DFT results

We ran PBE+D3(BJ) on WMoSe2S2 in P-6m2 (4 + 4 superlattice) and found that its crystallographic density Dx is 7.491 g cm⁻³, its avg. NN distance rNN is 2.458 Å, its lattice constant a is 3.213 Å, its lattice parameter c is 24.88 Å, its average distance d_avg from Se to the 3 nearest atoms is 2.524 Å and its average distance d_avg from S to the 3 nearest atoms is 2.412 Å.
When hexagonal nickel nitride is calculated with PBEsol, the lattice constant a is 4.549 Å, the lattice parameter c is 4.243 Å, the crystallographic density Dx is 8.303 g cm⁻³, the avg. NN distance rNN is 1.859 Å and the average distance d_avg from Ni to the 2 nearest atoms is 1.859 Å. In the lab, it shows a = 4.622, c = 4.306 Å. In the lab, Ni3N (hexagonal, P6322) shows a density of 7.66 g/cm³.
We ran LDA (VWN) on gallium nitride and found that its theoretical band gap is 1.72 eV. In the lab, it shows a band gap of 3.4 eV (wurtzite, at Γ).
When Ga2NP in R3m is calculated with PBEsol, the theoretical band gap is 0.00 eV.
When HfCoNi in No. 74 ((1,1) superlattice) is calculated with PBE, the D(E) averaged from about 0.4 eV below to about 0.4 eV above EF is 1.067 states/eV per atom and the spin polarisation of the electronic states near the Fermi level is -19.90 %.
We ran LDA (VWN) on a sheet of Ti2Te2P (two layers, turned 180°, Te over P) and found that its theoretical band gap is 0.00 eV.
We ran r2SCAN+D3(BJ) on a 2D sheet of lead iodide (two stacked monolayers, same orientation, iodine above deeper-lying iodine) and found that its adhesion energy between the two layers is 0.161 J m⁻².
When ScInN2 in P3m1 (2 + 2 superlattice) is calculated with r²SCAN, the me* is 0.22 m_0.
We ran MACE-MPA-0 (machine-learned potential) on NiPd in No. 129 ((2,2) superlattice) and found that its formation energy is 0.01 eV per atom.
We ran PBEsol on TiVO4 in No. 113 ((2,2) superlattice) and found that its D(E) averaged from about 0.4 eV below to about 0.4 eV above EF is 0.395 states/eV per atom, its spin polarisation of the electronic states near the Fermi level is 81.05 % and its largest atomic spin magnetic moment is 0.925 Bohr magnetons.
We ran PBEsol on TaNbCN in No. 187 ((4,4) superlattice) and found that its D(E) averaged from about 0.4 eV below to about 0.4 eV above EF is 0.466 states/eV per atom.
When ordered Hf0.5Zr0.5NbS4 in No. 10 is calculated with PBE+D3(BJ), the average distance d_avg from Nb to the 6 nearest atoms is 2.480 Å.
We ran r²SCAN on CoNiTe4 in P-3m1 (2 + 2 superlattice) (remark: doubtful: it includes the strain energy of another functional's geometry) and found that its formation energy is -0.19 eV per atom.
We ran PBE on Y2GaN3 in No. 164 and found that its V/N is 13.1 Å³/atom.
We ran PBE on ordered In0.5Al0.5P0.5Sb0.5 in No. 25 and found that its formation energy is -0.21 eV per atom.
We ran PET-OMat-S (machine-learned potential) on ordered Al0.5Ga0.5Sb in No. 21 and found that its V/N is 24.0 Å³/atom.
We ran Stillinger-Weber (force field) on Cd3ZnS2Se2 in Pm and found that its V/N is 24.9 Å³/atom.
When CsSnClBr2 in No. 47 is calculated with PBEsol, the V/N is 35.5 Å³/atom.
When ordered PbHf0.5Ti0.5N2 in No. 8 ((1,1) superlattice) is calculated with PBEsol, the compression modulus is 82 GPa.
We ran PBE on AgPt in P4/mmm (1 + 1 superlattice) and found that its V/N is 16.6 Å³/atom.
We ran PBE+D3(BJ) on 1T-TiS2 in P-3m1 and found that its V/N is 17.9 Å³/atom. As measured, TiS2 (P-3m1) has a volume of 19.14 Å³/atom (diffraction).
When TaInSeS in No. 25 ((3,3) superlattice) is calculated with MACE-MPA-0 (machine-learned potential), the formation energy is -0.77 eV per atom.
We ran PBE on gadolinium scandate in No. 156 ((1,1) superlattice) and found that its harmonic mean of the directional hole effective masses is 1.044 m_0 and its largest atomic spin magnetic moment is 6.766 Bohr magnetons.
We ran PET-MAD-S 1.6+D3(BJ) (machine-learned potential) on CdMg3Se2S2 in Cm (1 + 1 superlattice) and found that its G_VRH is 18.21 GPa, its Young's modulus (Voigt–Reuss–Hill average) is 49.17 GPa, its highest Γ-point phonon frequency of the simulation cell is 348.7 cm^-1, its VRH Poisson's ratio is 0.350, its vL (polycrystal) is 4.803 km s⁻¹ and its polycrystalline shear wave velocity is 2.306 km s⁻¹.
We ran PBE+D3 on a 2D sheet of gallium telluride and found that its EA is 3.82 eV.
We ran WC on MoWSi2C4 in P3m1 (1 + 1 superlattice) and found that its D(E) averaged from about 0.4 eV below to about 0.4 eV above EF is 0.404 states/eV per atom.
We ran MACE-MPA-0 (machine-learned potential) on PtPdGeSi in Pm and found that its formation energy is -0.55 eV per atom.
We ran revPBE on ReO3-type tungsten trioxide (remark: doubtful) and found that its harmonic mean of the directional hole effective masses is 1.792 m_0.
We ran r2SCAN+D3(BJ) on LaThAg4 in No. 191 ((1,1) superlattice) and found that its D(E) averaged from about 0.4 eV below to about 0.4 eV above EF is 0.743 states/eV per atom.
We ran LDA on a sheet of NbSeTe and found that its D(E) averaged from about 0.2 eV below to about 0.2 eV above EF is 1.038 states/eV per atom.
When ordered Ga0.5Al0.5P in No. 156 is calculated with PET-OMat-S (machine-learned potential), the V/N is 20.9 Å³/atom.
We ran PBE on HfMoN2 in P-6m2 and found that its D(E) averaged from about 0.4 eV below to about 0.4 eV above EF is 0.290 states/eV per atom.